Crystal	Space group	experiment	Method	Result
Rb6As2TeSe3S4	P21/m	-	hybrid DFT (HSE06)	calculated direct band gap 2.58 eV; mass per unit volume 3.37 g cm⁻³; energy relative to the most stable decomposition products 16 meV/atom
cobalt(II) bromide	Pnma	CoBr2 (P-3m1): band gap 3.0 eV (film, 1 layer, scanning tunnelling spectroscopy)	hybrid DFT (HSE06)	calculated direct band gap 3.55 eV
Li2BeCl4	Fd-3m	-	r²SCAN0	calculated direct band gap 8.31 eV; mass per unit volume 2.24 g cm⁻³; energy relative to the most stable decomposition products 45 meV/atom
YAg2O4	C2/c	-	hybrid DFT (HSE06)	calculated direct band gap 1.70 eV
Re3SiAs6	I4/mmm	-	hybrid DFT (HSE06)	calculated direct band gap 0.69 eV; calculated E_gap with SO coupling 0.51 eV
La2ZnNiS5	Cmc21	-	r²SCAN+rVV10	calculated direct band gap 1.48 eV
Cr2Se2S	C2/c	-	hybrid DFT (HSE06)	calculated direct band gap 0.93 eV
AlMo3O6	P63/m	-	DFT (r2SCAN)	calculated direct band gap 0.53 eV
Cs2KCr3H12	R-3m	-	hybrid DFT (HSE06)	calculated direct band gap 3.33 eV
K2CrSe3	C2/c	-	hybrid DFT (HSE06)	calculated direct band gap 0.46 eV
potassium trifluoroargentate(II)	Pnma	-	hybrid DFT (HSE06)	calculated direct band gap 2.09 eV
Al2IrO6	P-31m	-	hybrid DFT (HSE06)	calculated direct band gap 1.64 eV
silica	I-42d	SiO2 (P42/mnm): optical gap 8.75 eV (single crystal, 290 K, optical absorption threshold); SiO2 (amorphous, silica glass): density 2.21 g/cm³	PBE0	calculated direct band gap 8.30 eV; mass per unit volume 1.81 g cm⁻³; energy relative to the most stable decomposition products 33 meV/atom
Cu2GeSb2S6	Cm	-	hybrid DFT (HSE06)	calculated direct band gap 1.88 eV; calculated E_gap with SO coupling 1.71 eV
Pd2SnF12	R-3	-	hybrid DFT (HSE06)	calculated direct band gap 3.57 eV
Bi2GeSe5	C2/c	-	r²SCAN+rVV10	calculated direct band gap 1.25 eV